We ran PET-MAD-S 1.6 (machine-learned potential) on Cu2TlSe2 (space group I4/mmm, no. 139) and found that its volume is 21.2 Å³/atom.
We ran r2SCAN meta-GGA on hexagonal-diamond Ge and found that its volume is 22.9 Å³/atom. As measured, Ge (Fd-3m) has a volume of 22.64 Å³/atom (298 K, diffraction).
When 3R-MoSe2 is calculated with GFN1-xTB (tight binding) (remark: doubtful: it relaxed to a cell whose proportions differ from the given one's by over 8%), the volume is 20.2 Å³/atom.
When ordered HgS0.6Se0.4 (space group R3m, no. 160) is calculated with Stillinger-Weber (force field), the volume is 26.3 Å³/atom.
We ran PET-OMat-S+D3(BJ) (machine-learned potential) on BeZn2S2Se (space group P3m1) and found that its volume is 18.6 Å³/atom.
When Ni9Al2Ge (space group P4/mmm) is calculated with DFT (PBEsol), the volume is 10.9 Å³/atom.
When SrAlGa (space group P-6m2, no. 187) is calculated with PET-OMat-S (machine-learned potential), the volume is 27.1 Å³/atom.
We ran r2SCAN+D3(BJ) on B2NP (space group Cmm2) and found that its volume is 12.9 Å³/atom.
When AuInPCl (space group Pmn21, no. 31) is calculated with PBE+D3(BJ), the volume is 22.2 Å³/atom.
When Mo2Co (space group Fm-3m) is calculated with DFT (PBE) (remark: not the ground state), the volume is 15.7 Å³/atom.
When Cr3Ge (space group Cmmm) is calculated with DFT (PBE), the volume is 12.6 Å³/atom.
We ran DFT (PBEsol) on KRbInCuCl6 (space group F-43m) and found that its volume is 24.9 Å³/atom.
When L12 TaRh3 (space group Pm-3m) is calculated with DFT (PBEsol), the volume is 14.2 Å³/atom. In experiments on it, the volume is 14.38 Å³/atom (diffraction).
We ran r2SCAN meta-GGA on CSi11 (space group Pmm2, no. 25) and found that its volume is 18.2 Å³/atom.
When HgSTe4 (space group Pmmn, no. 59) (at 6 GPa) is calculated with DFT (PBEsol), the volume is 25.1 Å³/atom.
When ordered Ga0.5Al1.5O3 (space group R-3, no. 148) (-1.5% uniaxial strain along [0001]) is calculated with DFT (PBEsol), the volume is 9.3 Å³/atom.
When GeSiN2O (space group Cc, no. 9) (-1.5% biaxial strain in the (001) plane) is calculated with DFT (PBE), the volume is 12.8 Å³/atom.
We ran MACE-MPA-0 (machine-learned potential) on Ru2RhAl (space group P2/m, no. 10) (at 5 GPa) and found that its volume is 13.8 Å³/atom.
When ordered Si0.5Ge0.375Sn0.125 (space group Pm, no. 6) (+1% biaxial strain in the (001) plane) is calculated with GFN1-xTB (tight binding), the volume is 24.2 Å³/atom.
When ordered Sn0.5Si1.5Ge3Pb (space group P31m, no. 157) (-0.8% biaxial strain in the (0001) plane) is calculated with r2SCAN meta-GGA, the volume is 25.4 Å³/atom.
When PbSiGe2 (space group R3m, no. 160) is calculated with DFT-LDA, the volume is 24.6 Å³/atom.
We ran r2SCAN+D3(BJ) on Al4TeSeS2 (space group P3m1) and found that its volume is 24.7 Å³/atom.
When β-ZnPd (space group P4/mmm, no. 123) is calculated with r2SCAN meta-GGA, the volume is 14.0 Å³/atom. In the lab, ZnPd (P4/mmm) shows a volume of 14.06 Å³/atom (diffraction).
We ran DFT (PBEsol) on NbTe (space group P63/mmc, no. 194) and found that its volume is 22.8 Å³/atom.